Simulation summary

Calculations on Heusler AlMn2V (No. 225) with GGA-PBE (remark: doubtful) yield a volume of 12.3 Å^3/atom. Calculations on dhcp Al (biaxially strained by +2% in the (0001) plane) with PET-OMat-S (machine-learned potential) yield a volume of 16.8 Å^3/atom. When unstrained Al (Fm-3m) is measured, the volume is 16.60 Å³/atom (diffraction). Calculations on orthorhombic ordered TaAs0.5P0.5 (No. 44) with PET-OMat-S (machine-learned potential) yield a volume of 16.7 Å^3/atom. With GGA-PBEsol, we obtain for wurtzite AlN (No. 186) (biaxially strained by +0.5% in the (0001) plane) a volume of 10.5 Å^3/atom. In experiments on unstrained AlN (P63mc), the volume is 10.43 Å³/atom (diffraction). Calculations on Cu3Au-type Cu3Pd with r²SCAN yield a volume of 12.4 Å^3/atom. In the lab, it shows a volume of 12.56 Å³/atom (diffraction). Calculations on tetragonal InY2N3 (No. 139) with LDA yield a volume of 13.5 Å^3/atom. With MACE-MPA-0 (machine-learned potential), we obtain for stannite-type SnZnCu2Se4 (biaxially strained by +3% in the (001) plane) a volume of 24.4 Å^3/atom. In the lab, unstrained SnZnCu2Se4 (I-42m) shows a volume of 22.93 Å³/atom (diffraction). With revPBE+D3, we obtain for Cd3HgSTe3 (Ima2) a volume of 31.8 Å^3/atom. Calculations on hcp Zn (No. 194) (uniaxial strain ε = -1% along [0001]) with PBE+D3(BJ) yield a volume of 14.5 Å^3/atom. Experimentally, unstrained Zn (P63/mmc) has a volume of 15.21 Å³/atom (diffraction). With rSCAN, we obtain for orthorhombic WIrO5 (No. 38) (biaxially strained by +1.6% in the (001) plane) a volume of 13.5 Å^3/atom. Calculations on Ga4Al2N3As3 (P3m1) with SevenNet-l3i5 (machine-learned potential) yield a volume of 16.9 Å^3/atom. Calculations on Cr2Fe2C (P4/mmm) with PET-OMat-S (machine-learned potential) yield a volume of 10.3 Å^3/atom. Calculations on CuAu-ordered Ga2PAs (P-4m2) with r²SCAN+D4 yield a volume of 21.2 Å^3/atom. Calculations on Mg2SSe (R3m) with GGA-PBEsol yield a volume of 24.3 Å^3/atom. Calculations on monoclinic RuPd3Pt2Si3 (No. 6) (uniaxial strain ε = -0.75% along [100]) with r²SCAN yield a volume of 14.5 Å^3/atom. Calculations on orthorhombic Ga2NiLa (No. 65) (biaxially strained by +2.25% in the (001) plane) with LDA yield a volume of 19.1 Å^3/atom.